Calculated properties

We ran DFT-HSE06 on K2PbCl4 (potassium tetrachloroplumbate(II)) [No. 12] (biaxially strained by -0.8% in the (001) plane) and found that its average volume per atom is 32.1 Å^3/atom.

When HgCd3Se2Te2 [No. 160] (biaxially strained by -3% in the (10-10) plane) is calculated with Stillinger-Weber (force field), the average volume per atom is 29.6 Å^3/atom.

We ran DFT-HSE06 on Ba2ZnAsSb [No. 36] and found that its calculated VBM–CBM gap is 0.61 eV.

When HfZrSn2S8 (hafnium zirconium tin sulfide) [No. 10] ([100], [010] shear strain component = +4.5%) is calculated with SCAN+rVV10, the calculated VBM–CBM gap is 0.35 eV.

We ran PET-OMAD-S (machine-learned potential) on ZnCN2 [I-42d] and found that its average volume per atom is 13.0 Å^3/atom. When it is measured, the volume is 13.16 Å³/atom (293 K, diffraction).

We ran DFT-r2SCAN on Sc2GaAlN4 (scandium gallium aluminum nitride) [No. 82] (under uniaxial strain of +1.5% in the [110] direction) and found that its softest optical mode frequency at q = 0 (negative if unstable) is 231.5 1/cm, its one-third of the trace of the high-frequency dielectric tensor is 5.703 and its n_∞ (orientational average) is 2.388.

When C28H20N2O4 [No. 15] (under an applied pressure of 3 GPa) is calculated with r²SCAN+D3(BJ), the relative volume change is -11.79 %.

When BaSrLa2N2O2 [No. 160] (R3m-ordered, unlike-pair fraction 20%) is calculated with DFT-HSE06, the a-axis length is 3.751 Å, the c-axis length is 37.19 Å, the D_calc is 6.186 g cm⁻³ and the average nearest-neighbour interatomic distance is 2.564 Å.

We ran DFT-r2SCAN on intermetallic Pd3Ag2 [No. 123] ((001) biaxial strain, ε_∥ = +2%, ε_⊥ = 0) and found that its average nearest-neighbour interatomic distance is 2.832 Å, its shortest center-to-vertex distance in the Pd coordination polyhedron is 2.786 Å and its maximum first-shell Pd–neighbour separation r_max is 2.873 Å.

We ran MEAM (force field) on intermetallic CrCo7 [No. 123] and found that its compression modulus is 198 GPa.

We ran rVV10 on YOF (yttrium oxide fluoride) [No. 166] (at the lattice parameters of BiOF) and found that its calculated smallest valence-to-conduction band gap at the same k-point is 4.527 eV.

We ran DFT-PBEsol on MnCo2In [Fm-3m] (on the lattice of MnCo2Al) and found that its elastic stiffness coefficient c12 is 306.0 GPa, its elastic stiffness coefficient c44 is 181.3 GPa, its largest local spin magnetic moment μ_spin is 2.613 μ_B, its polycrystalline Poisson's ratio ν (Hill average) is 0.354, its longitudinal acoustic velocity (polycrystalline average) is 6.736 km/s and its polycrystalline transverse sound velocity is 3.200 km/s.

We ran DFT-PBEsol on intermetallic ZnLi7 [No. 225] and found that its formation energy from the elements is -0.02 eV/atom.

When BaNiF6 [R-3m] (+4.5% biaxial strain in the (0001) plane, other dimensions held) is calculated with DFT (LDA), the hole effective mass m_h* harmonically averaged over directions is 5.518 mₑ, the elastic strain energy is 23.39 meV/atom and the average of the two in-plane principal stresses (tension taken as positive) is 5.571 GPa.

We ran DFT-PBEsol on intermetallic Nb2Fe3Ni [No. 166] (120° spin structure) and found that its largest local spin magnetic moment μ_spin is 0.727 μ_B and its energy difference E − E(ferromagnetic start) is 82.42 meV per Fe atom.

When PtPdNi6Si4 (platinum palladium nickel silicide) [No. 6] is calculated with PET-OMat-S (machine-learned potential), the average volume per atom is 12.1 Å^3/atom.

When TiZrNiSi3 (titanium zirconium nickel silicide) [No. 38] is calculated with BEEF-vdW, the formation energy from the elements is -0.48 eV/atom.

We ran DFT-r2SCAN on HgCdSeTe [No. 160] (remark: without LO-TO splitting) and found that its highest optical phonon frequency at Γ is 173 1/cm.

We ran HSE06+D3(BJ) on C18H12AgS12 [P-1] (remark: without LO-TO splitting) and found that its highest optical phonon frequency at Γ is 3141 1/cm.

When Ag2HgSnSTe3 [No. 9] is calculated with N12 (remark: without LO-TO splitting), the highest optical phonon frequency at Γ is 288 1/cm.

We ran HSE12s on C17H10N5O8Se4 [No. 2] (remark: doubtful) and found that its hole effective mass m_h* harmonically averaged over directions is 2.091 mₑ.

We ran MACE-MPA-0+D3(BJ) (machine-learned potential) on LaAuS2 (lanthanum gold sulfide) [No. 7] and found that its average volume per atom is 26.6 Å^3/atom.

When HfZr2S5Te [No. 1] (biaxially strained by +2% in the (001) plane) is calculated with rev-vdW-DF2 (remark: doubtful), the electron band mass is 0.68 mₑ.

When YbMn2Ge2 (ytterbium manganese germanide) [No. 139] (biaxially strained by +1.6% in the (001) plane) is calculated with DFT-PBEsol (remark: not the ground state; 4f moments left out), the magnetic moment is 0.81 Bohr magnetons per atom.

When Al2Ga2N2PAs [No. 8] is calculated with DFT-PBEsol, the formation energy from the elements is -0.45 eV/atom.

When Ba4AlInSn2Sb2 [No. 6] (at the lattice parameters of Ba4AlInSn2As2) is calculated with DFT-r2SCAN, the electronic density of states near the Fermi level (within about 0.2 eV) is 0.142 states/eV per atom.

When NbSnAs [P4/nmm] is calculated with DFT-PBEsol, the compression modulus is 129 GPa.

We ran HSE12s on MnRuP (manganese ruthenium phosphide) [No. 189] (remark: not the ground state) and found that its magnetic moment is 1.42 Bohr magnetons per atom.

When intermetallic Ti3Co4 [No. 139] is calculated with DFT-PBEsol (remark: doubtful: two programs disagree under PBEsol), the magnetic moment is 0.68 Bohr magnetons per atom.

We ran DFT-HSE06 on CsKNa2Mg4As4 [No. 107] and found that its electron band mass is 0.16 mₑ.

When intermetallic MoCo2Pt [No. 139] (under an applied pressure of 5 GPa) is calculated with optB88-vdW, the magnetic moment is 0.00 Bohr magnetons per atom.

We ran vdW-DF on Pd4InGa5 [Cm] (+2.25% shear strain between [010] and [100]) and found that its electronic density of states near the Fermi level (within about 0.2 eV) is 0.287 states/eV per atom.